DFT results

Crystal & Space group & Case & Method & Remark & Result & measured \\
\hline
MgLa2Cu3Zn4 & P-4m2 & neutral Cu vacancy (5-fold site), 30-atom cell & PBEsol & - & DOS within ~0.4 eV of E$_F$ 0.685 states/eV per atom & - \\
ZrTeS4 & P2/m & sheet, 1 layer & HSE06+D3 & - & cleavage energy E$_{cl}$ 0.22 J/m^2 & - \\
Zr$_2$Pd$_2$Ag$_2$InAl & P-4m2 & neutral Al on the Zr site (14-fold site), 32 atoms per supercell, pure elements as reference & HSE06 & doubtful: it includes the strain energy of another functional's geometry & formation energy 1.24 eV & - \\
TaCo$_3$ & I4/mmm & - & SevenNet-0 (machine-learned potential) & - & volume per atom 12.1 Å3/atom & TaCo3 (Pm-3m): volume = 12.36 Å³/atom (diffraction) \\